First-principles data

HSE predicts that ZrCo5 (F-43m) has a largest spin moment on one atom of 1.956 μB. LDA+U predicts that MnScAlS2Se2 (P1) has a largest spin moment on one atom of 4.500 μB. HSE predicts that Fr2MoOI5 (I4mm) (-4.5% uniaxial strain along [110]) (remark: not the ground state) has a largest spin moment on one atom of 0.472 μB, an energy relative to the unstrained cell of 2.152 meV/atom and a uniaxial stress, positive in tension of -0.319 GPa. WC gives CaInVF6 (P312) (uniaxial ε_[0001] = -2.25%, ε⊥ = 0) a largest spin moment on one atom of 1.809 μB. HSE gives Cu2Fe2Te3S (C2) (remark: not the ground state) a largest spin moment on one atom of 3.172 μB. GGA-PBEsol predicts that stannite-type Cu2CoGeSe4 (using the Cu2CoSnSe4 cell parameters) has a largest spin moment on one atom of 1.898 μB. r2SCAN+rVV10 gives Mg2NiO3 (P-3m1) a largest spin moment on one atom of 1.670 μB. LAK gives alpha-BiFeO3 (-3% (0001) biaxial strain) a largest spin moment on one atom of 4.005 μB. In experiments on unstrained BiFeO3 (rhombohedrally distorted perovskite, R3c), the ordered moment is 4.11 μB (single crystal, for Fe). HSE gives Ba2RuInO6 (Fm-3m) (+1.5% biaxial strain in (111), no Poisson relaxation) (remark: not the ground state) a largest spin moment on one atom of 1.847 μB, an energy relative to the unstrained cell of 6.876 meV/atom and a mean in-plane stress, positive in tension of 5.159 GPa. HSE gives Mg3Mn2HgSe6 (P3m1) (remark: not the ground state) a largest spin moment on one atom of 4.597 μB. HSE predicts that BeHgMnSe3 (Imm2) (remark: not the ground state) has a largest spin moment on one atom of 4.542 μB. HSE predicts that FrFeF6 (R-3) (on the lattice of FrOsF6) has a largest spin moment on one atom of 2.632 μB.